[r2SCAN] Ir₄Nb₃TaLa₂ (C222): cell volume per atom = 21.3 Å³ per atom
[PBEsol] Ca4AgAu3P4 (Imm2): cell volume per atom = 20.2 Å³ per atom
[LDA] GaFe₃ (Immm): cell volume per atom = 10.9 Å³ per atom; vs lab value: GaFe3 (Pm-3m): volume 12.45 Å³/atom (diffraction)
[SCAN+rVV10] SiP (R-3m): cell volume per atom = 20.3 Å³ per atom; vs lab value: SiP (Cmc21): volume 20.64 Å³/atom (293 K, diffraction)
[r2SCAN+D3(BJ)] Zr₂HfS₂Se₂Te₂ (Cm): cell volume per atom = 26.9 Å³ per atom
[optB86b-vdW] ZnAg₅ (P-6m2): cell volume per atom = 16.7 Å³ per atom
[r2SCAN+SOC] YPd5Te (P4/mmm): cell volume per atom = 18.3 Å³ per atom
[PBEsol] TlRb₂CO₃F (P2₁/m): cell volume per atom = 18.7 Å³ per atom
[PET-OMat-S (machine-learned potential)] CsLi2P (R-3m): cell volume per atom = 26.0 Å³ per atom
[HSE06] SnZn₃CdO₆ (R3m): cell volume per atom = 12.6 Å³ per atom
[LDA] CsCl-type ZrCo (remark: not the ground state): cell volume per atom = 15.0 Å³ per atom; vs lab value: volume 16.09 Å³/atom (diffraction)
[optB88-vdW] Pd₅SbGe (P4/mmm): cell volume per atom = 16.7 Å³ per atom
[MS0] Si-III, pressurized to 3 GPa: cell volume per atom = 17.7 Å³ per atom; vs lab value: Si (Ia-3) at ambient pressure: volume 18.26 Å³/atom (diffraction)
[PBEsol+D3(BJ)] Mg₂SrP₂O₈ (R-3): cell volume per atom = 10.8 Å³ per atom
[r2SCAN+rVV10+SOC] RuMoNb₂ (Fm-3m): cell volume per atom = 16.1 Å³ per atom
[r2SCAN] InTa₂ (I4/mmm): cell volume per atom = 19.1 Å³ per atom